First-principles data

- Ru2CSi(100) [P21, #4], film thickness 13.2 Å: PBEsol surface energy 2.16 J/m2
- VMg7 [Fm-3m, #225]: PBEsol (remark: not the ground state) density of states within about 0.4 eV of the Fermi level 0.674 states/eV per atom, spin polarisation near the Fermi level 1.86 %, largest spin moment on one atom 2.333 μB
- MoTiSi4 [F222, #22]: rVV10 density of states within about 0.2 eV of the Fermi level 0.362 states/eV per atom
- α-SnSe [Pnma, #62], two-dimensional crystal, 3-layer: rev-vdW-DF2 (remark: doubtful) cleavage energy 0.46 J/m2
- ZrO2, (010) thin film, ca. 10 Å thick, outermost oxygen exchanged for selenium: HSE06@PBE calculated band gap 3.02 eV
- AlGa2In3N6 [P3m1, #156], neutral indium-site vacancy (V_In) (site 1 of 3), relative to the pure elements, supercell of 36 atoms: AM05 (remark: doubtful: it includes the strain energy of another functional's geometry) formation energy 5.91 eV
- Ni5Zr [F-43m, #216], neutral zirconium-site vacancy (V_Zr), 24-atom cell, Zr-rich growth conditions: optB88-vdW (remark: doubtful: it includes the strain energy of another functional's geometry) formation energy 5.62 eV
- CsCl-type AlFe: PET-OMat-S (machine-learned potential) volume 11.9 Å³/atom [experiment: volume = 12.32 Å³/atom (diffraction)]
- cubic ZrMnF6, scandium at the zirconium position (Sc_Zr), 1-in-4 replacement: PBEsol net spin moment of the cell 19 μB, largest spin moment on one atom 4.485 μB
- Cu2Al3 [P-3m1], (10-10) surface, 7.2 Å film: LDA work function 4.64 eV
- Au2Ba3 [R-3, #148], neutral barium-site vacancy (V_Ba) (4-fold site), 30-atom cell, Ba-rich growth conditions: PET-MAD-S 1.6 (machine-learned potential) formation energy 1.54 eV
- Ti [Fm-3m, #225], neutral titanium vacancy (V_Ti), relative to the pure elements, supercell of 27 atoms: PBEsol formation energy 2.00 eV [experiment: Ti (P63/mmc): vacancy formation energy = 1.27 eV]
- Mo5W3N8 [Pm, #6], neutral oxygen in an interstitial position (O_i), relative to the pure elements, supercell of 32 atoms: r2SCAN formation energy 2.73 eV
- Sb2S3 [R-3m], sheet, 1 layer: r2SCAN+D3(BJ) hole mass (harmonic mean over directions) 0.796 m_e
- Al2Pd2La [P4/nmm, #129]: PBEsol calculated band gap 0.00 eV
- rocksalt ZnO: PET-OMat-S (machine-learned potential) longitudinal speed of sound in a polycrystal 5.971 km/s, transverse speed of sound in a polycrystal 2.928 km/s, elastic Debye temperature 451.1 K [experiment: ZnO (P63mc): longitudinal speed of sound = 6.4 km/s (300 K), transverse speed of sound = 2835 m/s, or 2.835 km/s (ceramic, microwave sintered, extrapolated to zero porosity, ultrasonic velocity), Debye temperature = 416 K]